Q: What does HSE06 give for CsRb3Cu2O4 [Amm2]?
A: The volume per atom is 24.2 Å^3/atom.

Q: What does PET-OMAD-S (machine-learned potential) give for orthorhombic Mg2BaO3 [Immm, orthorhombic] (P = 2 GPa)?
A: The volume per atom is 13.0 Å^3/atom.

Task: estimate the WC result for cubic OsGe [P213, cubic].
Answer: volume per atom 14.6 Å^3/atom

Q: What does PBEsol give for monoclinic SnPbBa2O6 [C2/m, monoclinic]?
A: The volume per atom is 14.8 Å^3/atom.

Q: What does PBEsol give for trigonal AlSc2N3 [P-3m1, trigonal] (+1.6% equibiaxial strain in (0001))?
A: The volume per atom is 10.5 Å^3/atom.

Q: What does PBEsol give for rhombohedral ZrHf2N2 [R-3m, rhombohedral]?
A: The volume per atom is 13.8 Å^3/atom.

Task: estimate the PBEsol result for tetragonal ZnAgPO4 [I-4, tetragonal].
Answer: volume per atom 14.0 Å^3/atom
Experiment gives ZnAgPO4 (P21/c) a volume of 14.08 Å³/atom (296 K, diffraction).

Q: What does mBEEF give for rhombohedral CaSrTe2 [R-3m, rhombohedral]?
A: The volume per atom is 35.8 Å^3/atom.

Q: What does OFR2 give for monoclinic SrSe2 [C2/c, monoclinic]?
A: The volume per atom is 28.3 Å^3/atom.

Task: estimate the HISS result for tetragonal ZnIrBa2N [P4/mmm, tetragonal] (ε_[110] = +1%, uniaxial).
Answer: volume per atom 25.4 Å^3/atom

Q: What does SCAN give for hexagonal Sc2TeS [P63/mmc, hexagonal] (-1.2% equibiaxial strain in (0001))?
A: The volume per atom is 20.8 Å^3/atom.

Task: estimate the rVV10 result for ZnBiI [Cmcm].
Answer: volume per atom 36.9 Å^3/atom

Q: What does BLYP give for orthorhombic Rh2Ti [Cmmm, orthorhombic]?
A: The volume per atom is 15.2 Å^3/atom.

Q: What does rVV10 give for rhombohedral Bi2BaS4 [R-3m, rhombohedral]?
A: The volume per atom is 28.5 Å^3/atom.

Q: What does LDA give for tetragonal In2S2Te [I41md, tetragonal]?
A: The volume per atom is 29.6 Å^3/atom.

Task: estimate the PET-OMat-S (machine-learned potential) result for trigonal TiZrAs2 [P-3m1, trigonal].
Answer: volume per atom 19.1 Å^3/atom

Q: What does PET-MAD-S 1.6+D3(BJ) (machine-learned potential) give for CdI2-type HfS2 (ε_[1-100] = +3.6%, uniaxial)?
A: The volume per atom is 22.8 Å^3/atom.

Q: What does r2SCAN give for Sr4YSc7O16 [Pm]?
A: The volume per atom is 12.7 Å^3/atom.

Q: What does SOGGA give for orthorhombic Pd2HfMg [Cmmm, orthorhombic]?
A: The volume per atom is 16.9 Å^3/atom.

Task: estimate the PBEsol result for orthorhombic Cu2SrO3 [Cmmm, orthorhombic] (P = 10 GPa).
Answer: volume per atom 11.8 Å^3/atom

Task: estimate the HSE06 result for hexagonal InNbTaC [P-6m2, hexagonal].
Answer: volume per atom 15.5 Å^3/atom

Q: What does optB88-vdW give for rhombohedral AlIn3As4 [R3m, rhombohedral]?
A: The volume per atom is 28.3 Å^3/atom.

Task: estimate the PBEsol result for rhombohedral Cu4BaP2 [R-3m, rhombohedral].
Answer: volume per atom 16.1 Å^3/atom

Task: estimate the r2SCAN result for Y2ScSi6 [P6/mmm].
Answer: volume per atom 18.4 Å^3/atom

Task: estimate the HSE06 result for monoclinic Pb2SrCs2Se4 [C2/m, monoclinic] (-1% equibiaxial strain in (001)).
Answer: volume per atom 37.0 Å^3/atom

Q: What does PET-OMat-S+D3(BJ) (machine-learned potential) give for tetragonal SnCdK2S4 [I-4, tetragonal]?
A: The volume per atom is 28.0 Å^3/atom.

Q: What does PBEsol give for cubic Sn3C5 [P-43m, cubic]?
A: The volume per atom is 12.8 Å^3/atom.

Task: estimate the OFR2 result for tetragonal ZnRuHf2 [P4/mmm, tetragonal].
Answer: volume per atom 17.0 Å^3/atom

Q: What does MACE-MPA-0 (machine-learned potential) give for monoclinic Zn3MgO2S2 [C2, monoclinic]?
A: The volume per atom is 16.1 Å^3/atom.

Q: What does HISS+SOC give for Sc3SbTe2 [Immm]?
A: The volume per atom is 25.1 Å^3/atom.

Task: estimate the r2SCAN result for Ba2LaSbO6 [R-3].
Answer: volume per atom 16.2 Å^3/atom

Task: estimate the r2SCAN result for Hf2CrN3 [Immm] (-0.75% biaxial strain in the (001) plane).
Answer: volume per atom 10.8 Å^3/atom